DFT results

We ran r2SCAN on HZO (HfZrO4) (space group P2/c) and found that its VRH shear modulus G is 46.10 GPa, its polycrystalline Young's modulus (Hill) is 128.1 GPa, its isotropic Poisson ratio (VRH) is 0.390, its longitudinal wave speed cL in a polycrystal is 6.243 km/s and its shear sound speed (polycrystalline) is 2.653 km/s.
We ran GFN1-xTB (tight binding) on GaAl3PAs2Sb (space group P1) and found that its VRH shear modulus G is 28.22 GPa, its polycrystalline Young's modulus (Hill) is 73.99 GPa, its maximum phonon frequency at Γ (simulation cell) is 395.4 cm⁻¹, its mixing enthalpy with respect to I-4 Ga4PAs2Sb and I-4 Al4PAs2Sb is -26.22 meV atom⁻¹, its isotropic Poisson ratio (VRH) is 0.311 and its hardness (Vickers, empirical estimate) is 4.262 GPa.
When HfSrAs2O8 (space group P-3m1) is calculated with PET-OMat-S (machine-learned potential), the VRH shear modulus G is 33.64 GPa, the polycrystalline Young's modulus (Hill) is 86.02 GPa, the c11 is 145.0 GPa, the c12 is 76.44 GPa, the c13 is 25.07 GPa and the c33 is 83.75 GPa.
When ZnZrTi2 (space group P4mm) is calculated with MACE-MPA-0 (machine-learned potential), the VRH shear modulus G is 35.93 GPa, the polycrystalline Young's modulus (Hill) is 96.29 GPa, the c11 is 150.9 GPa, the c12 is 54.80 GPa, the c13 is 94.07 GPa and the c33 is 113.7 GPa.
We ran SevenNet-0 (machine-learned potential) on MgAsO3 (space group R-3) and found that its VRH shear modulus G is 65.04 GPa, its polycrystalline Young's modulus (Hill) is 168.4 GPa, its c11 is 239.1 GPa, its c12 is 109.0 GPa, its c13 is 82.54 GPa and its c33 is 211.7 GPa.
When Al2Ga2Zn4CaLi (space group C222) is calculated with MACE-MPA-0 (machine-learned potential), the VRH shear modulus G is 23.50 GPa, the polycrystalline Young's modulus (Hill) is 61.54 GPa, the maximum phonon frequency at Γ (simulation cell) is 238.6 cm⁻¹, the isotropic Poisson ratio (VRH) is 0.309, the longitudinal wave speed cL in a polycrystal is 4.377 km/s and the shear sound speed (polycrystalline) is 2.299 km/s.
When ZnPtAuSc (space group F-43m) is calculated with PET-OMat-S (machine-learned potential), the VRH shear modulus G is 16.26 GPa, the polycrystalline Young's modulus (Hill) is 46.77 GPa, the c11 is 134.8 GPa, the c12 is 121.7 GPa, the c44 is 29.44 GPa and the isotropic Poisson ratio (VRH) is 0.438.
We ran PET-OMat-S (machine-learned potential) on Ga5HfY2 (space group I4mm) and found that its VRH shear modulus G is 13.99 GPa, its polycrystalline Young's modulus (Hill) is 39.57 GPa, its c11 is 124.1 GPa, its c12 is 48.63 GPa, its c13 is 55.99 GPa and its c33 is 125.7 GPa.
We ran SevenNet-0+D3(BJ) (machine-learned potential) on YLi2O6I (space group R-3) and found that its VRH shear modulus G is 51.37 GPa, its polycrystalline Young's modulus (Hill) is 132.0 GPa, its c11 is 182.9 GPa, its c12 is 57.91 GPa, its c13 is 72.84 GPa and its c33 is 147.9 GPa.
We ran PET-OMAD-S (machine-learned potential) on GaMg2CuS4 (space group I-4) and found that its VRH shear modulus G is 24.26 GPa, its polycrystalline Young's modulus (Hill) is 65.10 GPa, its c11 is 88.93 GPa, its c12 is 58.51 GPa, its c13 is 58.77 GPa and its c33 is 86.02 GPa.
When CdAgKS2 (space group P2/c) is calculated with SevenNet-l3i5 (machine-learned potential), the VRH shear modulus G is 5.16 GPa, the polycrystalline Young's modulus (Hill) is 13.94 GPa, the isotropic Poisson ratio (VRH) is 0.351, the longitudinal wave speed cL in a polycrystal is 2.416 km/s, the shear sound speed (polycrystalline) is 1.158 km/s and the θD from elastic constants is 127.8 K.
When VTaNb2C4 (space group R-3m) is calculated with MACE-MPA-0 (machine-learned potential), the VRH shear modulus G is 188.2 GPa, the polycrystalline Young's modulus (Hill) is 473.4 GPa, the c11 is 573.3 GPa, the c12 is 191.0 GPa, the c13 is 224.6 GPa and the c33 is 500.4 GPa.
When Ni4Pt4Fe (space group I4/mmm) is calculated with MACE-MPA-0 (machine-learned potential), the VRH shear modulus G is 89.33 GPa, the polycrystalline Young's modulus (Hill) is 236.8 GPa, the c11 is 346.0 GPa, the c12 is 141.0 GPa, the c13 is 187.5 GPa and the c33 is 310.3 GPa.
When PbGeSiN4 (space group Imma) is calculated with PBEsol, the VRH shear modulus G is 128.1 GPa, the polycrystalline Young's modulus (Hill) is 318.0 GPa, the isotropic Poisson ratio (VRH) is 0.242, the longitudinal wave speed cL in a polycrystal is 6.940 km/s and the shear sound speed (polycrystalline) is 4.051 km/s.
When InLiPdBa (space group R3m) is calculated with PET-MAD-S 1.6 (machine-learned potential), the VRH shear modulus G is 12.34 GPa, the polycrystalline Young's modulus (Hill) is 33.23 GPa, the c11 is 57.55 GPa, the c12 is 27.44 GPa, the c13 is 24.00 GPa and the c33 is 59.90 GPa.
We ran PET-OMat-S (machine-learned potential) on MgZr6Al (space group P4/mmm) and found that its VRH shear modulus G is 43.35 GPa, its polycrystalline Young's modulus (Hill) is 111.1 GPa, its c11 is 128.2 GPa, its c12 is 61.33 GPa, its c13 is 64.78 GPa and its c33 is 123.1 GPa.
We ran SevenNet-l3i5 (machine-learned potential) on AuRb2I (space group R-3m) and found that its VRH shear modulus G is 3.10 GPa, its polycrystalline Young's modulus (Hill) is 8.42 GPa, its c11 is 13.69 GPa, its c12 is 6.61 GPa, its c13 is 9.23 GPa and its c33 is 12.29 GPa.
When AlZnLu (space group Imma) is calculated with PBEsol, the VRH shear modulus G is 57.02 GPa, the polycrystalline Young's modulus (Hill) is 140.1 GPa, the unscreened plasma energy averaged over polarisation directions is 5.069 eV, the (ρλ)_avg over directions is 11.39 10⁻¹⁶ Ω m², the isotropic Poisson ratio (VRH) is 0.229 and the longitudinal wave speed cL in a polycrystal is 4.449 km/s.
When argutite (germanium dioxide) is calculated with PBEsol, the VRH shear modulus G is 132.6 GPa, the polycrystalline Young's modulus (Hill) is 333.6 GPa, the c11 is 293.2 GPa, the c12 is 171.8 GPa, the c13 is 166.7 GPa and the c33 is 534.1 GPa. Experimentally, GeO2 (P42/mnm) has a shear modulus of 150.8 GPa (rutile structure, 298 K, isotropic average), a Young's modulus of 378 GPa (tetragonal, isotropic average), a C11 of 337.2 GPa (rutile structure, 298 K), a C12 of 188.2 GPa (single crystal, ultrasonics), a C13 of 187.4 GPa (single crystal, ultrasonics) and a C33 of 599.4 GPa (single crystal, ultrasonics).
When Au2VNb (space group P4/mmm) is calculated with PET-OMat-S (machine-learned potential), the VRH shear modulus G is 59.70 GPa, the polycrystalline Young's modulus (Hill) is 159.0 GPa, the c11 is 199.7 GPa, the c12 is 124.2 GPa, the c13 is 134.4 GPa and the c33 is 238.3 GPa.
We ran SevenNet-0 (machine-learned potential) on Mo2Co5Pt (space group Amm2) and found that its VRH shear modulus G is 64.61 GPa, its polycrystalline Young's modulus (Hill) is 179.1 GPa, its maximum phonon frequency at Γ (simulation cell) is 249.5 cm⁻¹, its mixing enthalpy with respect to P63/mmc MoCo3 and P63/mmc MoPt3 is 1.322 meV atom⁻¹, its isotropic Poisson ratio (VRH) is 0.386 and its longitudinal wave speed cL in a polycrystal is 5.507 km/s.
When BeCN2 (space group I-4m2) is calculated with PBEsol, the VRH shear modulus G is 35.63 GPa, the polycrystalline Young's modulus (Hill) is 97.53 GPa, the c11 is 212.7 GPa, the c12 is 8.85 GPa and the c13 is 84.82 GPa.
When Pb6STe5 (space group P-3m1) is calculated with MACE-MPA-0 (machine-learned potential), the VRH shear modulus G is 20.71 GPa, the polycrystalline Young's modulus (Hill) is 52.84 GPa, the c11 is 65.49 GPa, the c12 is 22.30 GPa, the c13 is 30.25 GPa and the c33 is 56.23 GPa.
When Mg2Ba2Se3S (space group Pmm2) is calculated with PET-MAD-S 1.6 (machine-learned potential), the VRH shear modulus G is 23.78 GPa, the polycrystalline Young's modulus (Hill) is 60.77 GPa, the maximum phonon frequency at Γ (simulation cell) is 313.5 cm⁻¹, the mixing enthalpy with respect to Pmmn BaMgS2 and Pmmn BaMgSe2 is -8.478 meV atom⁻¹, the isotropic Poisson ratio (VRH) is 0.278 and the longitudinal wave speed cL in a polycrystal is 4.190 km/s.
We ran PET-MAD-S 1.6 (machine-learned potential) on GaY2La (space group P4/mmm) and found that its VRH shear modulus G is 21.64 GPa, its polycrystalline Young's modulus (Hill) is 55.75 GPa, its c11 is 65.09 GPa, its c12 is 25.92 GPa, its c13 is 37.47 GPa and its c33 is 64.38 GPa.
We ran optPBE-vdW on Hg3Se2Te (space group P3m1) and found that its VRH shear modulus G is 10.68 GPa, its polycrystalline Young's modulus (Hill) is 29.29 GPa, its c11 is 56.21 GPa, its c12 is 30.35 GPa, its c13 is 26.71 GPa and its c33 is 61.30 GPa.
When CdZrNAs (space group R-3m) is calculated with PET-OMat-S (machine-learned potential), the VRH shear modulus G is 30.55 GPa, the polycrystalline Young's modulus (Hill) is 81.89 GPa, the c11 is 122.7 GPa, the c12 is 66.25 GPa, the c13 is 74.39 GPa and the c33 is 96.96 GPa.
When SnBa3S4 (space group Pmm2) is calculated with AM05, the VRH shear modulus G is 22.21 GPa, the polycrystalline Young's modulus (Hill) is 57.00 GPa, the isotropic Poisson ratio (VRH) is 0.283, the longitudinal wave speed cL in a polycrystal is 4.068 km/s and the shear sound speed (polycrystalline) is 2.238 km/s.
When Ca4GeS5 (space group I4) is calculated with PET-MAD-S 1.6 (machine-learned potential), the VRH shear modulus G is 34.95 GPa, the polycrystalline Young's modulus (Hill) is 85.72 GPa, the c11 is 113.1 GPa, the c12 is 24.46 GPa, the c13 is 17.30 GPa and the c33 is 125.3 GPa.
We ran PET-OMAD-S (machine-learned potential) on InAg3Cu (space group Cm) and found that its VRH shear modulus G is 24.01 GPa, its polycrystalline Young's modulus (Hill) is 66.95 GPa, its maximum phonon frequency at Γ (simulation cell) is 168.4 cm⁻¹, its mixing enthalpy with respect to I4/m Ag4In and I4/m Cu4In is 40.10 meV atom⁻¹, its isotropic Poisson ratio (VRH) is 0.394 and its longitudinal wave speed cL in a polycrystal is 3.685 km/s.
We ran MACE-MPA-0 (machine-learned potential) on YZrC2 (space group P4/mmm) and found that its VRH shear modulus G is 105.8 GPa, its polycrystalline Young's modulus (Hill) is 261.1 GPa, its c11 is 309.9 GPa, its c12 is 94.35 GPa, its c13 is 89.75 GPa and its c33 is 305.9 GPa.
We ran SevenNet-l3i5 (machine-learned potential) on Pd2ZrO6 (space group P-31m) and found that its VRH shear modulus G is 74.77 GPa, its polycrystalline Young's modulus (Hill) is 198.0 GPa, its c11 is 309.4 GPa, its c12 is 169.9 GPa, its c13 is 142.7 GPa and its c33 is 209.6 GPa.